[B3PW91] Y6WO12 (R-3): calculated Eg = 4.8 eV
[HSE12s] Rb2K2Zn2SiGe (Cm, monoclinic), Cm atomic arrangement with 50% mixed pairs: calculated Eg = 0.7 eV
[DFT (LDA)] α-AgGaO2 (R-3m): calculated Eg = 0.8 eV [measured: optical gap = 2.4 eV (powder, optical onset)]
[GAM] Co5CuGa4 (P4/mmm): calculated Eg = 0.0 eV
[DFT (LDA)] Ag4Ga (I-42m, tetragonal): calculated Eg = 0.0 eV
[PBEsol+DMFT] Mo3Ru3AgAl (Pmm2): calculated Eg = 0.0 eV
[r2SCANh] davemaoite (calcium metasilicate) (Pm-3m, cubic): calculated Eg = 5.9 eV
[DFT-HSE06] MgScAlTe4 (I-4, tetragonal), under uniaxial strain of +0.5% in the [110] direction: calculated Eg = 2.2 eV
[DFT-HSE06] Pb2SeS3 (Pmc2_1, orthorhombic): calculated Eg = 0.5 eV
[DFT (LDA)] CdAlInS2Te2 (C2, monoclinic): calculated Eg = 1.0 eV
[PBE0] AgAlGeS4 (I-4, tetragonal): calculated Eg = 4.2 eV
[DFT-r2SCAN] LaMnSbO6 (P312, trigonal), at p = 9 GPa: calculated Eg = 2.6 eV
[v2-sregTM] PdCu4 (P4_2/m, tetragonal), +2.4% equibiaxial strain in (001): calculated Eg = 0.0 eV
[DFT (LDA)] Ti3Pd2PtGe2Si (Amm2, orthorhombic): calculated Eg = 0.0 eV
[DFT-r2SCAN] Ti2NbCu12 (I4/m), at 15 GPa: calculated Eg = 0.0 eV
[DFT (LDA)] Mn3PbGe2 (P6/mmm): calculated Eg = 0.0 eV